Calculated properties

According to GW (G₀W₀@PBEsol), cubic perovskite KMgF3 (in the RbMgF3 lattice) has a calculated band gap of 11.01 eV.
At the r2SCAN level, tetragonal TiTaGe2 in P4/mmm shows a calculated density of 9.652 g/cm³, an average nearest-neighbor distance ⟨d_NN⟩ of 2.780 Å, a lattice parameter a of 2.925 Å, a lattice parameter c of 7.520 Å and a mean distance d_avg of the 12 nearest atoms from the Ge site of 2.839 Å.
Experiment gives C (Fd-3m) a volume of 5.67 Å³/atom (293 K, diffraction). According to PBE+D3(BJ), diamond (C) has a cell volume per atom of 5.7 Å³/atom.
At the PBEsol level, tetragonal Zr2Ni in I4/mcm (at p = 3 GPa) (remark: doubtful: the k-mesh, or the interpolation on it, may be too coarse) shows an electron-phonon mass enhancement parameter λ of 0.749.
At the r2SCAN level, Heusler MgNi2Sn shows a DOS near E_F (about ±0.2 eV) of 0.485 states/eV per atom and a mean magnitude of the group velocity on the Fermi surface of 6.659 10⁵ m/s.
At the PBEsol level, tetragonal LaOs2Si2 in I4/mmm shows a calculated band gap of 0.00 eV.
According to rSCAN, trigonal GaAlN2 in P3m1 (ε_biax = +2% in the (0001) plane) has a strain-induced change in total energy of 12.13 meV atom⁻¹ and an avg. in-plane stress (+ = tension) of 8.885 GPa.
At the HSE06 level, tetragonal B3N2As in I-4m2 ([100] axis strained uniaxially by -2%) shows a calculated band gap of 1.15 eV.
At the PBEsol level, trigonal BaAlGeH in P3m1 ([0001] axis strained uniaxially by -0.8%) shows a Hill shear modulus of 40.53 GPa, a VRH-averaged elastic modulus E of 96.41 GPa, an elastic stiffness c11 of 130.8 GPa, an elastic stiffness c12 of 29.92 GPa and an elastic stiffness c13 of 27.16 GPa.
At the PBE level, Mg2Si in Fm-3m (+1.6% uniaxial strain along [111], other dimensions held) shows a strain-induced change in total energy of 1.888 meV atom⁻¹ and an axial stress under uniaxial loading (tensile positive) of 1.711 GPa.
At the GFN1-xTB (tight binding) level, beta1-Ni3Si ([111] axis strained uniaxially by +0.8%) (remark: without LO-TO splitting) shows a highest phonon wavenumber at q = 0 (without LO–TO splitting) of 160 1/cm.
At the PET-OMAD-S (machine-learned potential) level, hexagonal HfMoN2 in P-6m2 shows a formation energy per atom of -1.08 eV per atom.